Calculated properties

Q: What does GGA-PBEsol give for AuPdLaCa in F-43m?
A: The theoretical band gap is 0.00 eV.

Q: What does PET-OMat-S+D3(BJ) (machine-learned potential) give for ordered Mg0.5Cd0.5SnP2 in I-4?
A: The elastic constant C44 is 40.56 GPa, the Poisson's ratio (Hill average) is 0.297, the longitudinal speed of sound in a polycrystal is 4.884 km/s, the transverse speed of sound in a polycrystal is 2.623 km/s and the elastic Debye temperature is 298.7 K.

Task: estimate the r2SCAN meta-GGA result for B2 PdLi (ε_biax = +3% in the (111) plane, all other strains zero).
Answer: density of states within about 0.2 eV of the Fermi level 0.287 states/eV per atom, mean Fermi velocity 8.699 10⁵ m/s, energy relative to the unstrained cell 12.81 meV/atom and mean in-plane stress, positive in tension 4.962 GPa

Q: What does PET-MAD-S 1.6 (machine-learned potential) give for NbCs2F4 in I4/mmm?
A: The volume is 20.2 Å³/atom.

Q: What does PET-OMAD-S (machine-learned potential) give for Ga2PdIrSr in I-4m2 (remark: without LO-TO splitting)?
A: The highest zone-center phonon is 232 cm-1.

Q: What does SevenNet-l3i5 (machine-learned potential) give for Mg4Au3Ga in P4/mmm?
A: The lowest optical phonon at the zone centre (negative if imaginary) is 34.60 cm⁻¹.

Task: estimate the GLLB-SC result for CuBa4LiC2O10 in I-42m (uniaxial strain ε = -0.75% along [100]).
Answer: theoretical smallest direct gap 2.724 eV

Q: What does r2SCAN+rVV10 give for AlFe6Ge in P4/mmm?
A: The formation energy is -0.13 eV/atom.

Q: What does r2SCAN0 give for ordered ZrS1.5Se0.5 in Pm?
A: The theoretical band gap is 2.34 eV.

Q: What does B3PW91 give for CuCd2AlS4 in I-4 (on the lattice of CuHg2AlS4)?
A: The theoretical band gap is 2.45 eV.

Q: What does PBE0 give for wurtzite magnesium telluride?
A: The theoretical band gap is 3.95 eV.
When it is measured, the band gap is 3.49 eV (β, wurtzite, direct).

Q: What does r2SCAN meta-GGA give for Sc2SeTe2 in R-3m (under +0.75% shear between [1-100] and [11-20])?
A: The theoretical band gap is 0.44 eV.

Task: estimate the PET-MAD-S 1.6 (machine-learned potential) result for PbSrSe2 in R-3m (remark: without LO-TO splitting).
Answer: highest zone-center phonon 147 cm-1

Task: estimate the MS1 result for Pt3CoO6 in Cmmm (remark: not the ground state).
Answer: theoretical band gap 0.19 eV

Q: What does GGA-PBEsol give for B20 RuGe in P213 (uniaxial strain ε = -3% along [001]) (remark: without LO-TO splitting)?
A: The highest zone-center phonon is 305 cm-1.

Q: What does HSE12s give for CaSc2AlO in P4/mmm?
A: The bulk modulus is 88 GPa.

Task: estimate the GGA-PBEsol result for ordered Mg0.25Zn0.75Se0.5Te0.5 in P3m1 (ε_biax = -3.6% in the (0001) plane, all other strains zero).
Answer: lowest optical phonon at the zone centre (negative if imaginary) 19.21 cm⁻¹

Q: What does r2SCAN meta-GGA give for SrGe4O9 in C2?
A: The volume is 12.5 Å³/atom.
Experimentally, SrGe4O9 (P321) has a volume of 12.60 Å³/atom (293 K, diffraction).

Q: What does PET-OMat-S (machine-learned potential) give for ZnLiNaSe2 in P3m1?
A: The bulk modulus is 32 GPa.

Task: estimate the SG4 result for CaAu2GaGe in I4mm.
Answer: volume 19.9 Å³/atom

Q: What does evGW0@r2SCAN give for ordered Rb2Se0.5Te0.5 in R-3m?
A: The theoretical smallest direct gap is 3.708 eV.

Task: estimate the PET-MAD-S 1.6 (machine-learned potential) result for TiMoSiGe3 in C2 (-0.75% biaxial strain parallel to (010)).
Answer: lowest optical phonon at the zone centre (negative if imaginary) 119.9 cm⁻¹

Q: What does GGA-PBEsol give for In3LuO4F4 in P1?
A: The shear modulus (Hill average) is 38.98 GPa, the Young's modulus (Hill average) is 105.6 GPa, the highest zone-centre vibration of the computed cell is 615.4 cm⁻¹, the energy of mixing from InOF and LuOF in the P21/c structure is 11.95 meV/atom, the Poisson's ratio (Hill average) is 0.355 and the longitudinal speed of sound in a polycrystal is 4.934 km/s.

Task: estimate the HISS result for A15 V3Ge in Pm-3n (+2.4% uniaxial strain along [110]).
Answer: volume 13.0 Å³/atom
As measured, unstrained V3Ge (Pm-3n) has a volume of 13.65 Å³/atom (diffraction).

Task: estimate the PET-OMat-S (machine-learned potential) result for AlB3Sb2As2 in Cm.
Answer: longitudinal speed of sound in a polycrystal 5.519 km/s, transverse speed of sound in a polycrystal 3.163 km/s and elastic Debye temperature 395.3 K

Q: What does r2SCAN meta-GGA give for ordered Mg0.4Zn0.2Cd0.4O in Imm2?
A: The electron effective mass is 0.24 m_e.

Q: What does r2SCAN meta-GGA give for ordered Na0.5Cs0.5SrCl3 in R3?
A: The volume is 33.1 Å³/atom.

Q: What does SCAN give for Na2BaSiTe4 in I-42m?
A: The hole mass (harmonic mean over directions) is 0.730 m_e.

Task: estimate the GGA-PBEsol result for MgCd2S3 in P3m1 (-1% biaxial strain in the (0001) plane).
Answer: lowest optical phonon at the zone centre (negative if imaginary) 26.98 cm⁻¹, mean electronic relative permittivity 5.442 and long-wavelength refractive index (mean over directions) 2.333

Task: estimate the optB88-vdW result for ordered InSbS1.5Se1.5 in R3m (-2% biaxial strain parallel to (0001)).
Answer: theoretical smallest direct gap 1.056 eV

Task: estimate the GGA-PBEsol result for Li2SiSSe2 in Cmc21.
Answer: bulk modulus 34 GPa

Task: estimate the r2SCAN+SOC result for K3Sc3Se2STe3 in Cm (-0.8% uniaxial strain along [100]).
Answer: energy relative to the unstrained cell 0.365 meV/atom and uniaxial stress, positive in tension -0.510 GPa